Calculated properties

When ordered Ga0.75Al0.25As (space group Amm2, No. 38) (-4.5% uniaxial strain along [001], other dimensions held) is calculated with PBE+D3(BJ), the calculated Eg^dir is 0.544 eV. Experimentally, Ga0.75Al0.25As (alloy, F-43m) has a band gap of 1.81 eV (film, 300 K, direct, reflectivity).
When Si2CO6 (space group C2) (-1.5% biaxial strain in the (001) plane, other dimensions held) is calculated with PBE0@PBE, the calculated Eg^dir is 9.594 eV.
We ran HSE06@PBE on K5AuPAs (space group P63mc, No. 186) and found that its calculated Eg^dir is 1.357 eV.
When ordered Sc0.8Al0.2N (space group R-3m, No. 166) (+1% biaxial strain in the (0001) plane) is calculated with PW91, the calculated Eg^dir is 1.393 eV.
We ran DFT (r2SCAN) on ordered K3OBr0.5I0.5 (space group P4/mmm, No. 123) and found that its calculated Eg^dir is 1.361 eV.
We ran HSE06@PBE on Bi2O2Se (space group I4/mmm, No. 139) (+3.6% biaxial strain in the (110) plane) and found that its calculated Eg^dir is 1.837 eV.
When InAlN2 (space group R3m) is calculated with optB88-vdW, the calculated Eg^dir is 0.804 eV. When Al0.5In0.5N (alloy, wurtzite, P63mc) is measured, the optical gap is 2.56 eV (film, sputtered on sapphire, degenerate n-type 10^20-10^21 cm-3, Burstein-Moss shifted).
When ordered In0.5Al0.5Sb (space group P3m1, No. 156) (-1% biaxial strain in the (0001) plane) is calculated with DFT (PBE), the calculated Eg^dir is 0.461 eV.
When cubic RbCdCl3 (on the lattice of CsCdCl3) is calculated with GW (G0W0@LDA), the calculated Eg^dir is 4.296 eV.
When ordered Mg0.5Zn0.5O (space group C2/m, No. 12) (-3.6% uniaxial strain along [100], other dimensions held) is calculated with DFT (LDA), the calculated Eg^dir is 2.636 eV. As measured, Mg0.5Zn0.5O (alloy, P63mc) has a band gap of 4.5 eV (film).
When ordered Ba0.5Sr0.5ZrO3 (space group I-42m, No. 121) is calculated with HSE06@PBE, the calculated Eg^dir is 5.390 eV.
We ran hybrid DFT (HSE06) on RbOH (space group P21/m, No. 11) (+0.75% biaxial strain in the (010) plane) and found that its calculated Eg^dir is 5.005 eV.
When Hf2ZrSSe5 (space group P3m1, No. 156) (+1.6% biaxial strain in the (0001) plane) is calculated with hybrid DFT (HSE06), the calculated Eg^dir is 1.607 eV.
We ran DFT (PBE) on La2YLuO6 (space group Pm) (-2.4% uniaxial strain along [010]) and found that its calculated Eg^dir is 4.149 eV.
We ran HSE03 on LaScO3 (space group P3m1, No. 156) and found that its calculated Eg^dir is 4.970 eV. In the lab, LaScO3 (Pnma) shows a band gap of 6.0 eV (onset of optical conductivity).
We ran PBE0@PBE on ordered Ga0.5Al0.5N (space group Pmn21, No. 31) (+3% biaxial strain in the (100) plane) and found that its calculated Eg^dir is 4.303 eV.
We ran rSCAN on In3AlSb2As2 (space group C2) and found that its calculated Eg^dir is 0.455 eV.
When β-Ge3N4 is calculated with HSE06@PBE, the calculated Eg^dir is 3.609 eV.
We ran hybrid DFT (HSE06) on BiSb3Se2Te4 (space group R3m) and found that its calculated Eg^dir is 0.323 eV.
We ran hybrid DFT (HSE06) on Hg3Zn3STe5 (space group P3m1, No. 156) and found that its calculated Eg^dir is 0.483 eV.
We ran hybrid DFT (HSE06) on CePbIn2O6 (space group R32) and found that its calculated Eg^dir is 1.659 eV.
We ran RPBE on Cd6S3SeTe2 (space group P3m1) and found that its calculated Eg^dir is 0.236 eV.
We ran RPBE on Al4NPAs2 (space group Cm) and found that its calculated Eg^dir is 0.175 eV.
When TaNbO5 (space group Pm, No. 6) is calculated with GW (G0W0@PBE), the calculated Eg^dir is 4.178 eV.